{"compound": "Mg1 Ni1 Pt2", "space_group": "P4/mmm, #123", "system": "neutral vacant nickel site (VNi), 32-atom cell", "method": "r2SCAN+rVV10", "mean density of states in a window of roughly ±0.4 eV centred on EF [states/eV per atom]": 0.629, "spin polarization ratio near the Fermi energy [%]": -37.77, "highest spin magnetic moment among all atomic sites [μB]": 0.973}
{"compound": "Fe1 Ga1 Ni6", "space_group": "P4/mmm, #123", "system": "neutral vacant nickel site (VNi) (next to 4 Ga and 8 Ni), 32-atom cell", "method": "PBEsol+DMFT", "highest long-lived on-site d-electron moment in the paramagnetic (PM) phase [μB]": 2.513, "highest instantaneous on-site magnetic moment of the d electrons [μB]": 2.745}
{"compound": "Co1 Ni2 Pt3", "space_group": "C2/m, #12", "system": "(100) surface, 12.9 Å film", "method": "DFT (LDA)", "mean density of states in a window of roughly ±0.2 eV centred on EF [states/eV per atom]": 1.490, "spin polarization ratio near the Fermi energy [%]": -61.44, "highest spin magnetic moment among all atomic sites [μB]": 1.863}
{"compound": "Ag1 La2 Pt3 Si4", "space_group": "P-4m2, #115", "system": "neutral silicon-on-platinum antisite (SiPt) (5-fold site), 40-atom cell", "method": "HSEsol", "mean density of states in a window of roughly ±0.4 eV centred on EF [states/eV per atom]": 0.311}
{"compound": "β-MoB2", "space_group": "R-3m", "system": "Ag substituting for Mo, 1 in 8", "method": "DFT (PBEsol)", "mean density of states in a window of roughly ±0.4 eV centred on EF [states/eV per atom]": 0.321}
{"compound": "Mo2WPt12", "space_group": "I4/m", "method": "BEEF-vdW", "remark": "doubtful: it includes the strain energy of another functional's geometry", "ΔH_mix relative to MoPt4 (I4/m) and WPt4 (I4/m) [meV per atom]": -0.277}
{"compound": "D022 VAl3", "system": "scandium replacing vanadium (Sc_V), 1 in 9", "method": "MS-PBEl", "substitution energy E_sub [eV]": 0.41}
{"compound": "Ag2 K1 O4 V1", "space_group": "I-42m, #121", "method": "PBE0", "calculated energy gap [eV]": 3.49}
{"compound": "Sc3RhAl3Sn2", "space_group": "P-62m", "system": "(10-10) surface, 12.0 Å film", "method": "r2SCAN+D3(BJ)+SOC", "mean density of states in a window of roughly ±0.2 eV centred on EF [states/eV per atom]": 0.454}
{"compound": "Cu1 Mo1 O4", "space_group": "Cmcm, #63", "method": "PET-OMat-S (machine-learned potential)", "cell volume per atom [Å^3/atom]": 13.5, "observed": "Cu1 Mo1 O4 (P-1): volume = 11.13 Å³/atom (diffraction)"}
{"compound": "CuZnF5", "space_group": "C2/c", "system": "Cl substituting for F (site 1 of 3), 1 in 20", "method": "DFT (LDA)", "remark": "not the ground state", "total spin moment per cell [μB]": 0.000, "highest spin magnetic moment among all atomic sites [μB]": 0.000}
{"compound": "Ge1 Mg1 N2", "space_group": "I-42d, #122", "method": "PET-OMAD-S (machine-learned potential)", "Hill-averaged shear modulus GH [GPa]": 76.63, "polycrystalline Young's modulus (Hill) [GPa]": 196.6, "C11 [GPa]": 238.2, "C12 [GPa]": 94.95, "C13 [GPa]": 131.6, "C33 [GPa]": 172.4}
{"compound": "Sr2MgZn", "system": "(110) film, about 8 Å thick, with In for the outermost Mg", "method": "DFT (LDA)", "WF [eV]": 2.27}
{"compound": "As5 P1", "space_group": "Aem2, #39", "system": "tellurium replacing phosphorus (TeP), 1 in 6", "method": "rev-vdW-DF2", "substitution energy E_sub [eV]": 0.27}
{"compound": "Fe2PdAl2B2", "space_group": "Cmmm", "system": "(100) surface, 7.2 Å film", "method": "DFT (r2SCAN)", "WF [eV]": 4.42}
{"compound": "Ga1 Ir1 Ti1 Zn1", "space_group": "F-43m, #216", "method": "hybrid DFT (HSE06)", "calculated widest DOS gap near the Fermi level EF [eV]": 0.697, "calculated energy separation between the highest filled and lowest empty states [eV]": 0.697}
{"compound": "Bi2 Ga1 Hf6", "space_group": "P-62m, #189", "method": "rev-vdW-DF2", "remark": "doubtful: it includes the strain energy of another functional's geometry", "ΔHf [eV/atom]": -0.28}
{"compound": "Ge1 La1 Zn1", "space_group": "Cmcm, #63", "method": "rev-vdW-DF2", "calculated energy gap [eV]": 0.00}
{"compound": "EuLaI4", "space_group": "C2/c", "system": "Hf substituting for Eu, 1 in 4", "method": "DFT (PBEsol)", "average distance from the dopant site to its 8 nearest neighbors [angstrom]": 3.178, "atomic volume change ΔΩ/Ω0 [%]": 5.292}
{"compound": "As2 Hf6 Pd1", "space_group": "P31m, #157", "system": "tantalum replacing hafnium (TaHf) (4-fold site), 1 in 18", "method": "r2SCAN+SOC", "mean density of states in a window of roughly ±0.4 eV centred on EF [states/eV per atom]": 0.559}
{"compound": "Bi2 Hf1 Mg1 Ni2", "space_group": "I-42d, #122", "system": "(110) surface, 8.7 Å film", "method": "DFT (r2SCAN)", "surface energy σ [J m⁻²]": 1.22}
{"compound": "Pd1 Pt5 Zn4", "space_group": "P4/mmm, #123", "system": "(101) surface, 11.1 Å film", "method": "DFT (r2SCAN)", "avg. NN distance rNN [angstrom]": 2.599, "film thickness measured between the outermost atomic centers [angstrom]": 10.52, "closest atom–atom distance [angstrom]": 2.535}
{"compound": "Ca2 Cu1 Ge2", "space_group": "C2/m, #12", "method": "PET-OMAD-S (machine-learned potential)", "remark": "without LO-TO splitting", "highest optical phonon frequency at Γ [cm^-1]": 234}
{"compound": "Au1 Co1 Sn4", "space_group": "R-3m, #166", "system": "(11-20) surface, 13.4 Å film", "method": "SevenNet-0 (machine-learned potential)", "surface energy σ [J m⁻²]": 0.45}